When Fe5Co2Ni (I4/mmm) is calculated with MEAM (force field), the volume is 11.6 Å³ per atom. When tetragonal AlBN2 (P-4m2, tetragonal) (+3% biaxial strain in the (110) plane) is calculated with PET-OMat-S (machine-learned potential), the volume is 8.4 Å³ per atom. When tetragonal GdMnSi (P4/nmm, tetragonal) (-0.5% biaxial strain in the (100) plane) is calculated with GGA-PBEsol, the volume is 17.8 Å³ per atom. We ran PET-OMat-S (machine-learned potential) on orthorhombic Co6AgRu2Al6 (Fmmm, orthorhombic) and found that its volume is 12.7 Å³ per atom. We ran HSE on Cs2AlH4F (P4/mmm) and found that its volume is 20.3 Å³ per atom. When orthorhombic PdCu5Sn2 (Pmm2, orthorhombic) is calculated with r²SCAN, the volume is 14.4 Å³ per atom. We ran SevenNet-l3i5 (machine-learned potential) on Co2Cu3In5 (P3m1) (remark: doubtful: it relaxed to a cell whose proportions differ from the given one's by over 8%) and found that its volume is 18.5 Å³ per atom. When rhombohedral SrLaBiZrO6 (R3, rhombohedral) is calculated with HSE, the volume is 16.0 Å³ per atom. When monoclinic Cu3AlGa2Te6 (Cm, monoclinic) (Cm order with 40% unlike pairs) is calculated with PET-MAD-S 1.6 (machine-learned potential), the volume is 27.6 Å³ per atom. We ran HSE on Co6PtGe4 (P3m1) (remark: doubtful: this method may have relaxed the cell to another structure than the given one) and found that its volume is 13.5 Å³ per atom. We ran optB88-vdW on hexagonal Li3PdGa2Al3 (P-62m, hexagonal) and found that its volume is 15.9 Å³ per atom. When orthorhombic Fe3Ir3Co8 (Cmmm, orthorhombic) (-3% uniaxial strain along [010]) is calculated with r²SCAN (remark: doubtful), the volume is 11.9 Å³ per atom. When cubic Tl2WBr6 (Fm-3m, cubic) (-2% biaxial strain in the (111) plane) is calculated with r²SCAN, the volume is 29.9 Å³ per atom. When monoclinic AgPtIn3 (P2/m, monoclinic) is calculated with PET-OMat-S (machine-learned potential), the volume is 22.1 Å³ per atom. When tetragonal Pt3Ni3GeSi5 (P4mm, tetragonal) is calculated with PET-OMat-S (machine-learned potential), the volume is 13.6 Å³ per atom. We ran GGA-PBEsol on cubic Cs2KSbF6 (Fm-3m, cubic) and found that its volume is 21.0 Å³ per atom. When tetragonal Hf2Cu2GaSiAs2 (P-4m2, tetragonal) is calculated with PET-OMat-S (machine-learned potential), the volume is 16.3 Å³ per atom. When monoclinic TiMo3SSe7 (Cm, monoclinic) (at 4 GPa) is calculated with r2SCAN+D3(BJ), the volume is 19.0 Å³ per atom. We ran PET-OMat-S (machine-learned potential) on Mg4Se2STe (I-42m) and found that its volume is 27.6 Å³ per atom. When cubic Ni2CuSn (Fm-3m, cubic) (at 4 GPa) is calculated with GGA-PBEsol, the volume is 12.5 Å³ per atom. As measured, Ni2CuSn (Fm-3m) at ambient pressure has a volume of 13.05 Å³/atom (diffraction). When YMn2SnSi (I4mm) (-1% uniaxial strain along [110]) is calculated with GGA-PBEsol, the volume is 17.3 Å³ per atom. We ran PET-OMat-S (machine-learned potential) on orthorhombic Nb5Ir7 (Pmm2, orthorhombic) (+1.2% biaxial strain in the (001) plane) and found that its volume is 16.2 Å³ per atom. When tetragonal BeO (P42/mnm, tetragonal) is calculated with mBEEF, the volume is 7.1 Å³ per atom. In experiments on it, the volume is 6.97 Å³/atom (diffraction). When InGa6P7 (I-4m2) (+2% biaxial strain in the (110) plane) is calculated with r²SCAN, the volume is 21.4 Å³ per atom. When VMoPd8 (P4/m) is calculated with SevenNet-0 (machine-learned potential), the volume is 15.1 Å³ per atom. When tetragonal MoPt5Cu4 (P4/mmm, tetragonal) (+1% biaxial strain in the (001) plane) is calculated with EAM (force field), the volume is 13.4 Å³ per atom. We ran PET-OMat-S (machine-learned potential) on Sc2V2SiGe (I4mm) and found that its volume is 16.9 Å³ per atom. When GeSb (R3m) is calculated with rVV10, the volume is 30.6 Å³ per atom. When Zr2TiV6Mn3 (Immm) (-1% uniaxial strain along [001]) is calculated with r²SCAN, the volume is 14.1 Å³ per atom. When monoclinic RbAuH2S2 (Pm, monoclinic) is calculated with r²SCAN, the volume is 22.0 Å³ per atom. When triclinic HfZr2CrC4 (P-1, triclinic) (C2/m order) is calculated with MACE-MPA-0 (machine-learned potential), the volume is 11.8 Å³ per atom. We ran MACE-MPA-0 (machine-learned potential) on InGa2AlAs4 (I-4) and found that its volume is 25.1 Å³ per atom.